Simulation summary

Mg6AuGa (space group I4/mmm), (100) surface, 7.4 Å film by DFT (r2SCAN) => workfunction 3.86 eV
tetragonal AuGa$_5$Te$_8$ (space group #111), Bi replacing Te (next to 1 Au and 2 Ga), 6.25% Bi by DFT (r2SCAN) => a 5.942 angstrom, cell length c 12.37 angstrom, per-atom volume change ΔV/V$_0$ 0.132 %
trigonal ordered Mg$_{0.5}$Cd$_{0.125}$Zn$_{0.375}$O (space group #156), Fe replacing Zn (site 2 of 3), 1 in 12 by DFT (r2SCAN) (remark: doubtful: the moment doesn't fit the electron count, so bands are partly filled on this k-mesh) => calculated maximum gap around the Fermi energy 1.132 eV, calculated E$_{LUMO}$ − E$_{HOMO}$ 0.000 eV
rhombohedral Ru$_6$Pt (space group #166), (11-20) surface plane, 5.4 Å film by DFT (r2SCAN) => workfunction 4.72 eV
monoclinic ordered InP$_{0.6}$Sb$_{0.4}$ (space group #5), neutral missing In atom (site 2 of 3), 30-atom cell, from the pure elements by hybrid DFT (HSE06) (remark: doubtful: it includes the strain energy of another functional's geometry) => defect formation energy 3.79 eV
hexagonal tungstic oxide (space group #191), Ti replacing W, 11.1% Ti by DFT-PBEsol (remark: doubtful) => total spin magnetic moment of the cell 0.213 μB, highest spin magnetic moment among all atomic sites 0.020 μB
trigonal dititanium nitride (space group #164) by hybrid DFT (HSE06) => mean density of states in a window of roughly ±0.4 eV centred on E$_F$ 0.594 states/eV per atom
trigonal Ca$_2$MgO$_3$ (space group #164), (11-20) surface plane, 4.9 Å film by hybrid DFT (HSE06) => calculated smallest direct gap 2.797 eV
monoclinic Mg$_2$Ir$_2$Si (space group #12), Au replacing Ir, 1 in 12 by hybrid DFT (HSE06) => mean density of states in a window of roughly ±0.4 eV centred on E$_F$ 0.259 states/eV per atom
cubic TiNbMo$_2$ (space group #225) by PET-MAD-S 1.6 (machine-learned potential) => modulus of rigidity (Hill average) 39.22 GPa, polycrystalline Young's modulus (Hill) 108.1 GPa, elastic stiffness c11 213.4 GPa, elastic stiffness c12 116.2 GPa, elastic stiffness c44 33.96 GPa, Poisson's ratio ν$_H$ in the Hill approximation 0.379
tetragonal YNi$_2$Al$_2$ (space group #139), (100) surface plane, 7.9 Å film by HSE12s+SOC (remark: doubtful: it includes the strain energy of another functional's geometry) => surface energy γ 1.56 J/m^2
Cd8Se5Te3 (space group P3m1), neutral Se interstitial, 48-atom cell, from the pure elements by DFT (r2SCAN) => defect formation energy 1.31 eV
monoclinic Sc$_2$FeSi$_2$ (space group #12), (010) surface plane, 3.9 Å film by DFT-PBEsol => mean density of states in a window of roughly ±0.2 eV centred on E$_F$ 0.984 states/eV per atom
hexagonal Zr$_5$CoPb$_3$ (space group #193) by rev-vdW-DF2 => mean density of states in a window of roughly ±0.4 eV centred on E$_F$ 0.908 states/eV per atom
NiAs-type SnCu (space group P63/mmc) by DFT (r2SCAN) => a 4.135 angstrom, cell length c 5.031 angstrom [expt.: a = 4.198, c = 5.096 Å (NiAs type, 298 K)]
orthorhombic aluminum tetraoxycarbide (space group #36) by DFT-PBEsol => a 5.760 angstrom, cell parameter along the b axis 8.551 angstrom, cell length c 9.120 angstrom [expt.: a = 5.76, b = 8.537, c = 9.121 Å (diffraction, on the paper's own axes)]